Crystal; Space group; Case; Method; Remark; Result; lab value
W4Se5Te3; Pm; Fe substituting for W (site 2 of 4), 1 in 8; r²SCAN+rVV10; -; "M_tot per cell 2 μB; highest spin magnetic moment among all atomic sites 2.670 μB"; -
(010)-oriented HfWO4 surface; Cmmm, No. 65; 3.5 Å film; r2SCAN; -; E_vac − E_F 4.70 eV; -
Hf2SSeTe2; Cm, No. 8; ultrathin sheet, 4 layers; r²SCAN+rVV10; -; density of electronic states g(E) within roughly 0.2 eV on either side of the Fermi level 0.116 states/eV per atom; -
(11-20)-oriented Sn2PbSeTe2 surface; P3m1, No. 156; 4.4 Å film; PBEsol; -; valence band maximum below the vacuum level 4.64 eV; -
(010)-oriented copper germanium selenide surface; Cc, No. 9; 17.9 Å film; r2SCAN; -; conduction band minimum below the vacuum level 4.65 eV; -
In6Ga6P9SbAs2; Pm, No. 6; -; PET-OMat-S (machine-learned potential); -; V/N 24.8 A^3/atom; -
(110)-oriented TiNiSi surface; F-43m, No. 216; 7.8 Å film; MACE-MPA-0 (machine-learned potential); -; specific surface energy 2.03 J m-2; -
(11-20)-oriented In3Ga2As3Sb2 surface; R3m, No. 160; 4.3 Å film; PBEsol; -; conduction band minimum below the vacuum level 3.74 eV; -
(11-20)-oriented PbSnSeTe surface; R3m, No. 160; 6.6 Å film; PBEsol; -; conduction band minimum below the vacuum level 4.09 eV; -
(110)-oriented CsCl-type nickel monoaluminide surface; -; 14.2 Å film; PBE; -; E_vac − E_F 4.54 eV; work function = 4.81 eV (CsCl structure (B2), (110) face, photoemission low-energy cutoff)
Y2InN3; Immm, No. 71; V(Y)⁰ center, 30-atom cell; WC; doubtful; M_tot per cell 2.909 μB; -
rubidium chloride; Cmmm, No. 65; under -1.2% of biaxial strain in the (110) plane; PBE0; -; "calculated largest energy gap near the Fermi level 7.307 eV; calculated HOMO-LUMO gap 7.307 eV"; unstrained RbCl (Fm-3m): band gap = 8.3 eV
Ga3As2Sb; P3m1; (11-20) surface, 4.1 Å film; HSE06; -; valence band maximum below the vacuum level 5.49 eV; -
Cu2WS2Se2; P2; sheet, 1 layer; PBE+D3(BJ); -; cleavage energy E_cl 0.38 J m-2; -
(11-20)-oriented Pt2Si3 surface; P6_3/mmc, No. 194; 5.9 Å film; PBE; -; E_vac − E_F 4.87 eV; -
(010)-oriented Li2GaAlO4 surface; C2/m, No. 12; 7.2 Å film; PBE; -; specific surface energy 1.65 J m-2; -
Li2TaNbO6; R3, No. 146; -; CHGNet 0.3.0 (machine-learned potential); -; "Hill-averaged shear modulus G_H 50.99 GPa; aggregate Young's modulus Y (VRH) 130.5 GPa; formation energy referenced to the R3c phases of LiNbO3 and LiTaO3 0.996 meV/atom; Poisson's ratio from the Hill-averaged bulk and shear moduli 0.280; longitudinal sound velocity v_l (polycrystalline) 5.375 km/s; polycrystalline transverse sound velocity 2.972 km/s"; -
(11-20)-oriented CoAuAl3 surface; P3m1, No. 156; 8.2 Å film; LDA; -; E_vac − E_F 4.86 eV; -
monoclinic Li2MnO3; -; V(Li)⁰ center (site 2 of 3), 36-atom cell; r2SCAN; doubtful; "M_tot per cell 0.009 μB; highest spin magnetic moment among all atomic sites 2.422 μB"; -
(100)-oriented PtNiGeSi surface; Pmn2_1, No. 31; 7.0 Å film; PBE; -; E_vac − E_F 4.83 eV; -
AlVC2; R3m, No. 160; Pb(Al) center, 1 in 7; PBEsol; doubtful; substitution energy 3.12 eV; -
MoW2Al; Imm2, No. 44; -; r2SCAN; -; mean W–neighbor distance (8 nearest neighbors) 2.709 Å; -
ordered Si1.5Ge0.5C; P3m1, No. 156; Bi(Ge) center, 1 in 4; r2SCAN; -; density of electronic states g(E) within roughly 0.4 eV on either side of the Fermi level 0.187 states/eV per atom; -
MoReS4; Pmma, No. 51; ultrathin sheet, 1 layer; PBE+D3(BJ); -; "⟨d_NN⟩ 2.390 Å; out-of-plane distance between the outermost atoms 3.312 Å; a-axis lattice constant 3.096 Å; b 5.484 Å"; -
(010)-oriented Ta2NbN3 surface; Amm2, No. 38; 7.3 Å film; PBE; doubtful: it includes the strain energy of another functional's geometry; specific surface energy 3.07 J m-2; -
(11-20)-oriented HfZrCN surface; R3m, No. 160; 9.8 Å film; r2SCAN; -; E_vac − E_F 3.09 eV; -
BiGaTa2Se8; P2, No. 3; ultrathin sheet, 1 layer; optB88-vdW; -; conduction band minimum below the vacuum level 5.43 eV; -
TaWMo2N4; P3m1, No. 156; V(N)⁰ center (next to 1 Mo and 3 W), 32-atom cell; PBEsol; -; density of electronic states g(E) within roughly 0.4 eV on either side of the Fermi level 0.613 states/eV per atom; -
MgLiN; Imm2, No. 44; Li(i)⁰ center, under -2.4% of biaxial strain in the (110) plane, 24-atom cell, from the pure elements; PBE; -; defect formation energy 3.24 eV; -
MgZnSe2; R3m; -; PBE0@PBE; -; calculated band gap E_g 3.34 eV; -
dibismuth triselenide; Pnma, No. 62; -; PBEsol; -; formation enthalpy -0.36 eV per atom; Bi2Se3 (R-3m): formation enthalpy = -139.95 kJ/mol
ScIn2GaN4; P3m1, No. 156; V(In)⁰ center (site 1 of 2), 32-atom cell; PBEsol; -; "M_tot per cell 2.996 μB; highest spin magnetic moment among all atomic sites 0.499 μB"; -